PBEsol0 run on InBNP [P3m1] finished: theoretical min. direct gap = 1.422 eV
DFT-r2SCAN run on Mg3BN3 [P63/mmc], +0.8% biaxial strain in the (10-10) plane finished: volume = 12.5 Å³/atom [measured: unstrained Mg3BN3 (P63/mmc): volume 12.46 Å³/atom (diffraction)]